Computed values

Formula & Symmetry & System & Functional & Result & experiment \\
\hline
TiO2-II & Pbcn & +1.5% biaxial strain in the (010) plane & PBE & lattice constant a 4.651 Å; lattice constant b 5.494 Å; lattice constant c 5.005 Å; density 4.148 g/cm³; mean distance to the nearest neighbour 1.893 Å; shortest distance from O to its first shell of neighbours 1.893 Å & TiO2 (Pbcn): a = 4.531, b = 5.501, c = 4.906 Å (powder, on the paper's own axes); unstrained TiO2 (α-PbO2 type, Pbcn): density = 4350 kg/m³ (theoretical density from unit cell) \\
Pb8PdZn & C222 & +1.6% biaxial strain in the (010) plane & PBEsol & lattice constant a 6.806 Å; lattice constant b 11.93 Å; lattice constant c 6.826 Å; density 10.96 g/cm³; mean distance to the nearest neighbour 2.895 Å; shortest distance from Pb to its first shell of neighbours 2.864 Å & - \\
BaSrTi2O6 & Fm-3m & - & PBE & lattice constant a 7.976 Å; density 5.455 g/cm³; mean distance to the nearest neighbour 2.159 Å; shortest distance from O to its first shell of neighbours 1.994 Å; longest distance from O to its first shell of neighbours 1.994 Å & - \\
ordered PtSb0.5As0.5 & P-6m2 & - & PBEsol & lattice constant a 4.033 Å; lattice constant c 5.438 Å; density 12.72 g/cm³; mean distance to the nearest neighbour 2.677 Å; shortest distance from As to its first shell of neighbours 2.681 Å; longest distance from As to its first shell of neighbours 2.681 Å & - \\